Calculated properties

Q: What does HSE06@PBE give for AlNbO4 in P21/c?
A: The calculated smallest direct gap is 4.236 eV.

Task: estimate the GGA-PBE result for PdNiGeSi in Pm, #6 (under biaxial strain of +2% in the (100) plane, other dimensions fixed).
Answer: density of states within about 0.2 eV of the Fermi level 0.286 states/eV per atom

Q: What does vdW-DF-cx give for ZrSiO4 in C2 (at 4 GPa)?
A: The hole mass (harmonic mean over directions) is 2.761 m_e.

Q: What does HSEsol give for a two-dimensional crystal of GeSb2Te4?
A: The calculated smallest direct gap is 0.768 eV.

Q: What does rev-vdW-DF2 give for PtSnTaS6 in P3m1, #156 (-1% [1-100] uniaxial strain)?
A: The volume is 20 Å³/atom.

Task: estimate the MACE-MPA-0 (machine-learned potential) result for Hg2Nb2O7 in Fd-3m (remark: without LO-TO splitting).
Answer: highest zone-center phonon frequency 810 cm-1

Q: What does GGA-PBE give for VTiSr2O6 in P4/mmm, #123?
A: The volume is 12 Å³/atom.

Q: What does GGA-PBEsol give for W3Ge2Si4 in I4/mmm, #139?
A: The density of states within about 0.2 eV of the Fermi level is 0.149 states/eV per atom.

Task: estimate the GGA-PBE result for InErLi2 in Fm-3m, #225 (remark: doubtful).
Answer: density of states within about 0.2 eV of the Fermi level 1.634 states/eV per atom and mean Fermi velocity 1.133 10⁵ m/s

Q: What does GGA-PBEsol give for HfSiGe2 in P-4m2 (remark: doubtful: two programs disagree under PBEsol)?
A: The volume is 24 Å³/atom.

Q: What does GGA-PBE give for Ga2CaAs2 in R-3m, #166 (+1% [11-20] uniaxial strain)?
A: The lowest optical phonon at the zone centre (negative if imaginary) is 69.49 cm⁻¹.

Task: estimate the GGA-PBEsol result for NiO in R-3m (-2% uniaxial strain along [11-20]).
Answer: volume 9 Å³/atom
As measured, unstrained NiO (Fm-3m) has a volume of 9.11 Å³/atom (diffraction).

Task: estimate the HSE06@PBE result for Al2BiLaO6 in R32, #155.
Answer: calculated band gap 3.9 eV

Task: estimate the SevenNet-l3i5 (machine-learned potential) result for TiNbN2 in Pmm2.
Answer: volume 11 Å³/atom

Task: estimate the RPBE result for MgAlCH in P4/mmm (-0.75% uniaxial strain along [110]).
Answer: lowest optical phonon at the zone centre (negative if imaginary) 191.8 cm⁻¹

Task: estimate the revPBE+D3(BJ) result for AgBiSeTe in R3m (-2.4% biaxial strain in the (11-20) plane) (remark: doubtful: the k-points may have missed a band edge, or a crossing of bands).
Answer: mean electron effective mass 0.36 m_e

Q: What does MACE-MPA-0+D3(BJ) (machine-learned potential) give for LaP5 in P21/m, #11 (remark: doubtful: it relaxed to a cell whose proportions differ from the given one's by over 8%)?
A: The volume is 19 Å³/atom.

Task: estimate the PET-OMat-S (machine-learned potential) result for Au2Cu2In3Sn in Pmm2.
Answer: lowest optical phonon at the zone centre (negative if imaginary) 30.65 cm⁻¹

Q: What does r²SCAN give for NbWC2 in R-3m, #166 (in the unit cell of CrNbC2)?
A: The density of states within about 0.2 eV of the Fermi level is 0.385 states/eV per atom and the mean Fermi velocity is 7.438 10⁵ m/s.

Task: estimate the revPBE result for GaAl2P3 in Cm, #8 (remark: doubtful: it includes the strain energy of another functional's geometry).
Answer: formation energy -0.6 eV/atom

Task: estimate the GGA-PBE result for Ca3AsSb in Pmm2, #25 (remark: doubtful).
Answer: mean electron effective mass 0.78 m_e

Q: What does HSE06@PBE give for ZrBaO2I2 in P4mm, #99 (in the unit cell of SrZrO2I2)?
A: The calculated smallest direct gap is 3.281 eV.

Task: estimate the GGA-PBEsol result for ordered Cd0.25Zn0.75S in Pm, #6.
Answer: calculated band gap 1.7 eV
Experiment gives Cd0.25Zn0.75S (alloy, P63mc) a band gap of 3.2 eV (film, optical absorption).

Q: What does HSE06@PBE give for ordered KTa0.5Nb0.5O3 in P4/mmm, #123 (pressurized to 2 GPa)?
A: The calculated band gap is 3.5 eV.
When KTa0.5Nb0.5O3 (alloy) at ambient pressure is measured, the band gap is 3.6 eV.

Q: What does r²SCAN give for Ge5As3 in P4/mmm (P4/mmm order with 58% unlike pairs) (remark: doubtful: it includes the strain energy of another functional's geometry)?
A: The formation energy is 0.2 eV/atom.

Q: What does PBE+D3 give for a sheet of AuCl?
A: The ionization energy is 5.7 eV.

Q: What does GGA-PBE give for Hf2SnGeO8 in Cmmm (+1.5% biaxial strain in the (010) plane)?
A: The calculated smallest direct gap is 1.812 eV.

Q: What does GFN1-xTB (tight binding) give for Sn2PbSi5 in Cmm2?
A: The lowest optical phonon at the zone centre (negative if imaginary) is 36.88 cm⁻¹.

Task: estimate the HSE06@PBE result for ZrSrN2 in R-3m, #166.
Answer: calculated band gap 1.3 eV

Q: What does PET-OMat-S (machine-learned potential) give for a two-dimensional crystal of TaS2 (in-plane strain: +4%, biaxial) (remark: without LO-TO splitting)?
A: The highest zone-center phonon frequency is 377 cm-1.

Task: estimate the GGA-PBEsol result for MnFePt6 in P4/mmm.
Answer: net magnetic moment 1.1 μB/atom

Task: estimate the r²SCAN result for Mn3Fe3Ga2 in C2/m.
Answer: density of states within about 0.2 eV of the Fermi level 0.532 states/eV per atom, spin polarisation near the Fermi level -13.36 % and largest spin moment on one atom 2.859 μB